[WC] monoclinic strontium zinc tungstate: volume = 12.5 Å³/atom [observed: volume 12.52 Å³/atom (diffraction)]
[PET-OMat-S (machine-learned potential)] zirconium titanate [Pc]: volume = 11.2 Å³/atom
[SevenNet-0 (machine-learned potential)] LiBaBi [P-62m], +2% uniaxial strain along [0001]: volume = 35.4 Å³/atom
[PBE] Ta₂NbWO₈ [C2/m], ordered Immm structure: volume = 11.8 Å³/atom
[MACE-MPA-0 (machine-learned potential)] ZrGeSi₄N₈ [Pm], -1.2% biaxial strain parallel to (001): volume = 11.8 Å³/atom
[PBE+SOC] Cu3In [Pm-3m]: volume = 14.4 Å³/atom
[SevenNet-l3i5 (machine-learned potential)] W₂MoGe₃Si₃ [Cm]: volume = 14.6 Å³/atom
[PBE] Cd₂HgZnS₄ [P3m1], +1.6% biaxial strain parallel to (0001): volume = 25.2 Å³/atom
[PET-OMAD-S (machine-learned potential)] Zn2PI [P-6m2]: volume = 20.5 Å³/atom
[optB88-vdW] indium arsenide [P4/nmm]: volume = 25.5 Å³/atom [observed: InAs (F-43m): volume 27.79 Å³/atom (diffraction)]
[PBEsol] LiInV₂O₆ [P4/mmm]: volume = 10.5 Å³/atom
[PET-MAD-S 1.6 (machine-learned potential)] B20 nickel monosilicide: volume = 11.2 Å³/atom [observed: NiSi (Pnma): volume 12.15 Å³/atom (diffraction)]
[PBE] TiHfGe₂Si₂ [C2]: volume = 16.2 Å³/atom
[PBE] Ag₆InSi [P4/mmm]: volume = 18.2 Å³/atom
[PBE] Hf₃Sn₃N₈ [R3̄m]: volume = 13.6 Å³/atom
[WC] 2H-copper gallium oxide: volume = 11.0 Å³/atom [observed: CuGaO2 (R-3m): volume 11.32 Å³/atom (diffraction)]
[PBEsol] SiGe₅N₈ [Pm], -0.75% biaxial strain parallel to (001): volume = 11.9 Å³/atom
[MEAM (force field)] Pd3Ni5 [Pm], +1.2% biaxial strain in the (001) plane: volume = 12.8 Å³/atom
[r2SCAN] AgCu2Al [R3m]: volume = 13.7 Å³/atom
[PBE] Sc2MnS4Cl2 [I4/mmm]: volume = 28.5 Å³/atom
[PBEsol] AuCu3-type LuPd₃: volume = 16.3 Å³/atom [observed: volume 16.43 Å³/atom (diffraction)]
[CHGNet 0.3.0 (machine-learned potential)] Ca₂TiVO₆ [P4/mmm], at a pressure of 4.5 GPa: volume = 11.3 Å³/atom
[EAM (force field)] W2AuAl5 [P4/mmm]: volume = 17.0 Å³/atom
[rigid-ion Morse (force field)] BaCaZr₂O₆ [P4/mmm], at a pressure of 2.5 GPa: volume = 14.2 Å³/atom